formula & symmetry & case & method & remark & result & experimental value \\
\hline
In$_{2}$SeS & No. 164 & - & PBE+D4 & - & volume 28 Å³/atom & - \\
Zn$_{2}$SSe & No. 156 & under biaxial strain of +3% in the (0001) plane & hybrid DFT (HSE06) & - & calculated smallest direct gap 2.350 eV & - \\
silicon carbide & No. 156 & - & SCAN & - & density of states within about 0.2 eV of the Fermi level 0.293 states/eV per atom & - \\
ZrTaVSi$_{6}$ & No. 3 & under uniaxial strain of +1.5% in the [010] direction & DFT (PBE) & - & volume 15 Å³/atom & - \\
Sn$_{3}$S$_{5}$Se & No. 156 & (0001) in-plane biaxial strain of +1.5%, no out-of-plane cell relaxation & PBE+D3(BJ) & - & energy relative to the unstrained cell 4.646 meV/atom; mean in-plane stress, positive in tension 2.158 GPa & - \\
selenium & No. 152 & under biaxial strain of -2.4% in the (0001) plane & HSE06@PBE & - & calculated smallest direct gap 0.789 eV & unstrained Se (P3221): smallest direct gap = 1.95 eV (at an unstated temperature) \\
CuInF$_{4}$ & No. 12 & under biaxial strain of -1.6% in the (001) plane & DFT (PBEsol) & doubtful & lowest optical phonon at the zone centre (negative if imaginary) 32.87 cm⁻¹ & - \\
Li$_{2}$Nb$_{4}$O$_{11}$ & No. 12 & under 3 GPa & PBE+D3(BJ) & - & lattice constant a 15.19 Å; lattice constant b 3.728 Å; lattice constant c 9.132 Å; density 4.345 g/cm³; mean distance to the nearest neighbour 1.834 Å; shortest distance from Nb to its first shell of neighbours 1.732 Å & - \\
Co$_{2}$FeAl & No. 65 & Cmmm ordered phase, 67% dissimilar pairs & PET-OMat-S (machine-learned potential) & - & volume 12 Å³/atom & - \\
Sr2CoVO6 & P4/mmm & - & DFT (PBEsol) & - & volume 11 Å³/atom & - \\
W3ReSe8 & P-6m2 & at 6 GPa & PBE+D3(BJ) & doubtful: the average over energy may be far from the value at the Fermi level itself, and can even change the other way & density of states within about 0.4 eV of the Fermi level 0.237 states/eV per atom & - \\
TiPtS$_{2}$Se$_{2}$ & - & freestanding sheet, cell parameters taken from SnPtS$_{2}$Se$_{2}$ & DFT (PBEsol) & doubtful & electron affinity 5.2 eV & - \\
zinc-blende CdSe & F-43m & - & DFT (r2SCAN) & - & shear modulus (Hill average) 15.08 GPa; Young's modulus (Hill average) 41.26 GPa; elastic constant C11 63.12 GPa; elastic constant C12 46.45 GPa; elastic constant C44 22.42 GPa & CdSe (F-43m): Young's modulus = 53 GPa (film, on GaSb (211)B substrate, nanoindentation); CdSe (P63mc): shear modulus = 15 GPa (polycrystal, 298 K) \\
Pb$_{3}$HfZrTiO$_{9}$ & No. 156 & - & DFT (PBEsol) & doubtful & electron effective mass 1.32 m_e & - \\
SnReTe4 & P-6m2 & - & rev-vdW-DF2 & - & formation energy 0.1 eV/atom & - \\
germanium monosulfide & No. 186 & - & rev-vdW-DF2 & - & formation energy -0.2 eV/atom & GeS (Pnma): formation enthalpy = -69 kJ/mol (298 K) \\
HfZrN$_{2}$ & No. 2 & - & DFT (PBEsol) & - & density of states within about 0.4 eV of the Fermi level 0.254 states/eV per atom & - \\
FeNiB$_{2}$ & No. 31 & - & SevenNet-0 (machine-learned potential) & doubtful: it relaxed to a cell whose proportions differ from the given one's by over 8% & volume 8 Å³/atom & - \\
lepidocrocite (HFeO$_{2}$) & No. 63 & under 2.5 GPa & DFT (PBEsol) & not the ground state & calculated band gap 0.0 eV & - \\
Ca$_{2}$MgPbGe$_{2}$ & No. 82 & - & DFT (PBE) & - & formation energy -0.3 eV/atom & - \\
In$_{4}$Al$_{2}$P$_{5}$Sb & No. 6 & under uniaxial strain of -4.5% in the [001] direction & PET-OMAD-S (machine-learned potential) & - & energy relative to the unstrained cell 15.75 meV/atom; uniaxial stress, positive in tension -4.433 GPa & - \\
BaSrHfSnO$_{6}$ & No. 47 & under uniaxial strain of +1.6% in the [010] direction & r²SCAN+SOC & - & calculated smallest direct gap 4.241 eV & - \\
W$_{3}$GaC & No. 221 & cell parameters taken from Mn$_{3}$GaC & DFT (r2SCAN) & - & calculated band gap 0.0 eV & - \\
Cu3HgC & Pm-3m & +2.4% biaxial strain in the (001) plane, other dimensions held & DFT (PBEsol) & - & density of states within about 0.2 eV of the Fermi level 0.320 states/eV per atom & - \\
TaMoSe3Te & - & sheet, +2% biaxial strain in its plane & DFT (r2SCAN) & doubtful & work function 5.6 eV & - \\
lead selenide & - & freestanding sheet & DFT (r2SCAN) & - & electron affinity 2.9 eV & - \\
NaMnGaF$_{6}$ & No. 163 & - & PBE+U & - & largest spin moment on one atom 4.690 μB & - \\
Cu$_{2}$ZnV$_{3}$O$_{8}$ & No. 12 & - & DFT (r2SCAN) & - & magnetic moment 0.1 μB/atom & - \\
In$_{2}$Ga$_{3}$Sb$_{5}$ & No. 44 & under uniaxial strain of -2.4% in the [100] direction & DFT (r2SCAN) & - & lattice constant a 4.350 Å; lattice constant b 22.35 Å; lattice constant c 6.357 Å; density 5.630 g/cm³; mean distance to the nearest neighbour 2.684 Å; shortest distance from Ga to its first shell of neighbours 2.653 Å & - \\
MnFe$_{4}$Pt$_{2}$Ni$_{3}$ & No. 99 & - & PET-OMat-S (machine-learned potential) & - & lowest optical phonon at the zone centre (negative if imaginary) 54.91 cm⁻¹ & - \\
cubic Rb$_{3}$Bi & - & under uniaxial strain of -0.8% in the [110] direction & DFT (r2SCAN) & - & volume 45 Å³/atom & - \\
HfZrO4 & Cmmm & -3% biaxial strain in the (001) plane & DFT (PBEsol) & - & volume 12 Å³/atom & - \\